DFT results

Experimentally, CuI (F-43m) has a band gap of 2.95 eV. PBEsol gives wurtzite CuI (P63mc) a calculated band gap of 1.0 eV.

PBE predicts that Pb3CuZr5 (#193) (+1% biaxial strain in (0001), no Poisson relaxation) has a calculated band gap of 0.0 eV.